Computed values

| compound | symmetry | theory | bulk modulus K [GPa] | experiment |
|---|---|---|---|---|
| LiCu3Si | R3m, rhombohedral | r2SCAN | 117 | - |
| CoTiO3 | R3c | r2SCAN+U | 194 | - |
| 6H-BaFeO3 | P63/mmc | r2SCAN | 143 | BaFeO3 (Pm-3m): bulk modulus = 120 GPa (powder X-ray diffraction in a diamond-anvil cell to 50 GPa) |
| MnCr2O8 | P-3, trigonal | r2SCAN+rVV10 | 31 | - |